DFT results

CsKCd2SPo2 (Cm, monoclinic), (001) in-plane biaxial strain of +3.6% / r2SCAN+rVV10 / energy relative to the unstrained cell 9.155 meV/atom / mean in-plane stress, positive in tension 1.074 GPa
Al2AsSb (P-4m2, tetragonal), (001) in-plane biaxial strain of -1.2% / r2SCAN / lowest optical phonon at the zone centre (negative if imaginary) 84.60 cm⁻¹ / mean lattice thermal conductivity at 300 K 54.57 W/(m K) / lattice thermal conductivity across the c axis at 300 K 56.49 W/(m K) / lattice thermal conductivity along the c axis at 300 K 50.72 W/(m K) / mean lattice thermal conductivity at 300 K with a single isotope of each element 55.93 W/(m K)
Li3NbO4 (trilithium niobate) (C2/m, monoclinic) / WC / formation energy -2.5 eV/atom
WMoRuPt (Pmmm) / optPBE-vdW / volume 15 Å³/atom
K2O (dipotassium monoxide) (P4_2/mnm, tetragonal) / OFR2 / formation energy -1.0 eV/atom [observed: K2O (anti-fluorite, Fm-3m): formation enthalpy = -86.4 kcal/mol (298 K)]
InGa2Al3As4Sb2 (Cm, monoclinic), [100] axis strained uniaxially by -1.5% / PBEsol / energy relative to the unstrained cell 1.562 meV/atom / uniaxial stress, positive in tension -1.298 GPa
Hf2Zr2O (P4/mmm, tetragonal) / HSE06 (remark: without LO-TO splitting) / highest zone-center phonon 446 cm-1
FrCsKLaI6 (F-43m) / r2SCAN / calculated band gap 3.7 eV
Zr3Ti3Ge2As (P-62m, hexagonal) / r2SCAN / density of states within about 0.2 eV of the Fermi level 0.353 states/eV per atom
TbRu2B2 (I4/mmm, tetragonal) / PET-OMat-S (machine-learned potential) (remark: without LO-TO splitting) / highest zone-center phonon 571 cm-1
Cu3Ni (Pm-3m, cubic) / r2SCAN (remark: without LO-TO splitting) / highest zone-center phonon 269 cm-1
FeNi4 (Immm, orthorhombic), (100) in-plane biaxial strain of +3% / r2SCAN+SOC / magnetic moment 1.2 μB/atom [observed: unstrained Fe0.2Ni0.8 (alloy, Fm-3m): saturation moment per atom = 1.04 μB]
BaMg3La2 (P4/mmm, tetragonal), [110] axis strained uniaxially by -4.5% / LDA / volume 31 Å³/atom
2H-vanadium(IV) selenide / HSE06 (remark: doubtful: it includes the strain energy of another functional's geometry) / formation energy -0.9 eV/atom
InAl2BAs4 (Amm2, orthorhombic) / PET-MAD-S 1.6 (machine-learned potential) / shear modulus (Hill average) 42.79 GPa / Young's modulus (Hill average) 106.8 GPa / Poisson's ratio (Hill average) 0.248 / Vickers hardness (empirical estimate) 6.462 GPa / longitudinal speed of sound in a polycrystal 5.290 km/s / transverse speed of sound in a polycrystal 3.061 km/s
zircon-type LuVO4 (I41/amd) / r2SCAN+D3(BJ)-ATM+SOC / volume 13 Å³/atom [observed: volume = 12.80 Å³/atom (298 K, diffraction)]
In3Ga2Sb3Te3 (Pmm2, orthorhombic) / PBEsol / formation energy -0.2 eV/atom
Ni2Ga2Al (P-3m1, trigonal), (0001) in-plane biaxial strain of +1% / PET-OMAD-S (machine-learned potential) / energy relative to the unstrained cell 2.287 meV/atom / mean in-plane stress, positive in tension 2.662 GPa
HfPdGe (F-43m, cubic) / LDA / hole mass (harmonic mean over directions) 0.459 m_e / shear modulus (Hill average) 62.95 GPa / Young's modulus (Hill average) 167.1 GPa / elastic constant C11 216.6 GPa / elastic constant C12 133.4 GPa
MgBe2ZnSe4 (P-42m, tetragonal) / PBEsol+U / static dielectric constant 8
Sc5AgSe8 (F-43m, cubic) / PBEsol / calculated band gap 1.1 eV
Cd3ZnS2Te2 (R3m, rhombohedral) / r2SCAN+rVV10 / calculated smallest direct gap 0.505 eV
PtAu5 (Cmmm) / EAM (force field) (remark: without LO-TO splitting) / highest zone-center phonon 128 cm-1
Cs4Mg2SnSi (Amm2) / LC-ωPBE+SOC / calculated smallest direct gap 4.458 eV / shear modulus (Hill average) 5.66 GPa / Young's modulus (Hill average) 14.89 GPa / Poisson's ratio (Hill average) 0.316 / longitudinal speed of sound in a polycrystal 2.479 km/s / transverse speed of sound in a polycrystal 1.285 km/s